First-principles data

r2SCAN gives a Be_i center in monoclinic AlRuO4 (P21/c) a volume occupied by a single inserted Be atom of 4.3 Å^3 and a change in the cell's net magnetic moment due to a single beryllium interstitial of 0.00 μB.
r2SCAN predicts that the (021) surface plane of orthorhombic TaMoB (Cmcm) has a surface energy γ of 3.61 J/m².
PBEsol predicts that orthorhombic Ca3Pt2Ge3 (Cmcm) has an E_f of -0.87 eV/atom.
r2SCAN predicts that CaMg2N2 (P-3m1) has a calculated direct band gap of 2.77 eV. As measured, CaMg2N2 (P-3m1) has a band gap of 3.2 eV (trigonal P-3m1, powder, 300 K, diffuse reflectance).
the RPA on parting layers (on PBEsol's orbitals, with optB88-vdW's spacing and relaxation) predicts that rhombohedral AlGeTe (R-3m) has a RPA exfoliation energy of 13.0 meV Å⁻².
r2SCAN predicts that orthorhombic TmRhAl (Pnma) has an E_f of -1.02 eV/atom.
the study of doping limits (r2SCAN+rVV10, against HSE06's band edges) predicts that monoclinic Zn3TeSe2 (Cc) has an n-type doping limit below the CBM of 0.10 eV, a p-type Fermi-level pinning energy above the valence-band maximum of -0.41 eV and a lower of the n-type and p-type doping limits of -0.41 eV.
r2SCAN gives tetragonal Rb2SeCl4 (P4/mmm) a net magnetic moment μ of 0.00 μ_B/atom.
r2SCANh gives triclinic Be8Ge7SiAs4P12 (P1) a volume per atom of 17.8 Å³/atom.
DD-r2SCANH with spin-orbit coupling gives triclinic lithium pyroarsenate (Li4As2O7) (P-1) a calculated E_gap of 8.42 eV.
r2SCAN+rVV10 gives ZrIn15As16 (I-42m) a ρ of 5.53 g/cm^3, an energy above the lowest-energy combination of other phases of 70 meV per atom, an atomisation energy per atom of 3.31 eV/atom and a N(EF) of 0.10 per eV per atom.
r2SCAN predicts that triclinic Pd15TcSe32 (P-1) has a modulus of elasticity in shear of 28 GPa and a modulus of elasticity of 73 GPa.
GW (G0W0 from r2SCAN) gives orthorhombic potassium triselenide (K2Se3) (Cmc21) (start: r²SCAN) a calculated E_gap of 1.99 eV.
r2SCAN+rVV10 gives monoclinic AgAlTeS (Cc) (remark: no self-trapped carrier was found) an EST(h⁺) of 0.00 eV.
r2SCAN predicts that the (121) surface of MoRu3P2 (Pmc21) has a surface energy γ of 2.22 J/m².
r2SCAN gives the (001) surface plane of tetragonal copper magnesium tin sulfide (Cu2MgSnS4) (I-42m) a surface energy γ of 0.36 J/m².